Computed values

When Al2 Fe1 La3 O9 (P4/mmm) ((110) biaxial strain, ε∥ = +2%, ε⊥ = 0) is calculated with DFT (PBEsol), the net magnetic moment is 0.2 μB per atom.
When Ga1 La1 Li2 O4 (C2/m) (at a pressure of 10 GPa) is calculated with DFT (PBEsol), the volume is 11 Å³ per atom.
We ran HSE06 hybrid DFT on ScGe2SbTe5 (P3m1) and found that its computed smallest direct gap is 0.660 eV.
When Al2 Ga1 In1 O6 (Cm) is calculated with DFT-LDA, the mean electron effective mass is 0.30 electron masses.
When WC (P63mc) is calculated with DFT (PBEsol), the volume is 12 Å³ per atom. When WC (P-6m2) is measured, the volume is 10.38 Å³/atom (300 K, diffraction).
When FePtNi (P3m1) (-1% biaxial strain in the (0001) plane) is calculated with PW91, the volume is 13 Å³ per atom.
When Ge1 O4 Sn1 (P321) is calculated with PBE0@PBE, the computed smallest direct gap is 4.762 eV.
When aluminum phosphide (P-6m2) is calculated with r2SCAN meta-GGA, the density is 2.905 g/cm³, the mean distance to the nearest neighbour is 2.550 Å, the lattice constant a is 3.558 Å, the lattice constant c is 3.022 Å and the shortest distance from Al to another atom is 2.550 Å. Measurements on AlP (cubic, F-43m) find a density of 2.4 g/cm³ (300 K).
When wurtzite SiGe is calculated with DFT (PBE), the lattice constant a is 3.953 Å, the lattice constant c is 6.527 Å, the density is 3.788 g/cm³, the mean distance to the nearest neighbour is 2.425 Å, the shortest distance from Si to its first shell of neighbours is 2.425 Å and the longest distance from Si to its first shell of neighbours is 2.442 Å.
We ran DFT (PBEsol) on zinc-blende AlAs (F-43m) and found that its longitudinal speed of sound in a polycrystal is 5.806 km/s, its transverse speed of sound in a polycrystal is 3.266 km/s and its elastic Debye temperature is 381.3 K. In the lab, AlAs (F-43m) shows a longitudinal speed of sound of 5.7 km/s (approximate, derived from GaAs/AlAs superlattice line frequencies with elastic model, along growth axis, Raman folded acoustic phonons) and a Debye temperature of 417 K (cubic, 300 K).
We ran MACE-MPA-0 (machine-learned potential) on Al1 Mg1 O4 Sc1 (R3m) ((0001) biaxial strain, ε∥ = +1.5%, ε⊥ = 0) and found that its energy relative to the unstrained cell is 5.854 meV/atom and its mean in-plane stress, positive in tension is 5.408 GPa.
When BiTaSe4 (P-6m2) (+1.5% biaxial strain in the (0001) plane) is calculated with DFT-LDA, the density of states within about 0.2 eV of the Fermi level is 0.734 states/eV per atom.
We ran PET-MAD-S 1.6 (machine-learned potential) on Al3 Ga2 In1 Sb6 (P31m) and found that its volume is 30 Å³ per atom.
When a sheet of TaSnSe4 (+3% uniaxial strain along a shortest lattice vector, other dimensions held) is calculated with DFT (PBE), the density of states within about 0.2 eV of the Fermi level is 0.448 states/eV per atom, the energy relative to the unstrained cell is 5.771 meV/atom and the uniaxial stress, positive in tension is 1.386 N/m.
When As1 Bi3 Zr5 (P6₃/mcm) is calculated with DFT (PBE), the lattice constant a is 8.809 Å, the lattice constant c is 6.085 Å, the density is 9.403 g/cm³ and the mean distance to the nearest neighbour is 2.908 Å.
When Cs4Cu6Te5 (P31m) (+0.8% biaxial strain in the (11-20) plane) is calculated with DFT (PBE), the computed smallest direct gap is 1.983 eV.
When Cu1 O2 Zn1 (P-4m2) is calculated with SevenNet-0 (machine-learned potential), the volume is 12 Å³ per atom.
When Cr11 O17 Rb1 (R3m) is calculated with PBE+U, the net magnetic moment is 1.1 μB per atom.
We ran DFT (PBE) on O8 Ti3 Zr1 (C222) ((010) biaxial strain, ε∥ = +2.4%, ε⊥ = 0) (remark: doubtful) and found that its hole mass (harmonic mean over directions) is 2.633 m_e and its energy relative to the unstrained cell is 18.61 meV/atom.
We ran MACE-MPA-0 (machine-learned potential) on Al5 Ni1 Ti2 (P2) (remark: without LO-TO splitting) and found that its highest zone-center phonon frequency is 306 cm⁻¹.
We ran DFT (PBEsol) on TaOTe (Pmn21) (at 2.5 GPa) and found that its lattice constant a is 3.533 Å, its lattice constant b is 5.275 Å, its lattice constant c is 5.566 Å, its density is 10.39 g/cm³, its mean distance to the nearest neighbour is 2.282 Å and its shortest distance from O to its first shell of neighbours is 2.039 Å.
We ran HSE06@PBE on w-BN (P63mc) and found that its computed band gap is 6.6 eV. In the lab, BN (phase not stated) shows a band gap of 6.4 eV (300 K, indirect).
When Nb1 O4 Ru1 (Cmmm) is calculated with DFT (PBEsol), the density of states within about 0.2 eV of the Fermi level is 0.686 states/eV per atom, the spin polarisation near the Fermi level is -16.98 % and the largest spin moment on one atom is 0.228 μB.
When lithium sodium sulfate (P6₃) is calculated with MACE-MPA-0 (machine-learned potential), the volume is 13 Å³ per atom. Measurements on NaLiSO4 (P31c) find a volume of 11.83 Å³/atom (296 K, diffraction).
We ran DFT (PBE) on Al1 B1 N1 Sb1 (P3m1) and found that its density of states within about 0.2 eV of the Fermi level is 0.176 states/eV per atom.
We ran r2SCAN meta-GGA on O8 Ti3 V1 (Cm) (-2% (001) biaxial strain) and found that its largest spin moment on one atom is 0.961 μB, its energy relative to the unstrained cell is 10.88 meV/atom and its mean in-plane stress, positive in tension is -7.076 GPa.
We ran DFT (PBEsol) on hcp Ru (P63/mmc) (-2.4% biaxial strain in the (11-20) plane) and found that its computed band gap is 0.0 eV. When unstrained Ru (P63/mmc) is measured, the band gap is 0 eV (a metal, no gap).
When Ga1 In1 P2 (P3m1) is calculated with r2SCAN meta-GGA, the formation energy is -0.4 eV per atom.
When O4 Ta1 V1 (I-4m2) (moments aligned ferromagnetically) is calculated with DFT-LDA, the net magnetic moment is 0.3 μB per atom.
When beryllium sulfate (F-43m) is calculated with r2SCAN meta-GGA, the mean electron effective mass is 0.69 electron masses.
When Hf1 Mo1 O8 W1 Zr1 (P2) is calculated with DFT (PBEsol), the mean distance from the W site to its 6 nearest neighbours is 1.979 Å.
When InAlP2 (P3m1) (+3% uniaxial strain along [1-100]) is calculated with GLLB-SC, the computed smallest direct gap is 2.210 eV. Experiment gives Al0.5In0.5P (alloy, F-43m) a smallest direct gap of 2.61 eV (film, 6e+17 carriers per cm³, p-type cladding layer in laser structure, photoreflectance).